Benchmark for C6I6 (P21/c)

### Volume
| source | value | notes |
|---|---|---|
| r²SCAN+D3(BJ) | 25.43 Å³/atom | calculated |
| r²SCAN+D3(BJ)-ATM | 25.68 Å³/atom | calculated |
| rVV10 | 24.99 Å³/atom | calculated |
| HSE06+D3 | 26.98 Å³/atom | calculated |
| r²SCAN+rVV10 | 24.93 Å³/atom | calculated |
| MACE-MPA-0+D3(BJ) (machine-learned potential) | 24.86 Å³/atom | calculated |
| PET-OMAD-S+D3(BJ) (machine-learned potential) | 22.35 Å³/atom | calculated |
| expt. | 25.07 Å³/atom | 100 K, diffraction |

### Bulk modulus
| source | value | notes |
|---|---|---|
| r²SCAN+rVV10 | 16 GPa | calculated |
| expt. | 10.3 GPa | high-pressure powder X-ray diffraction |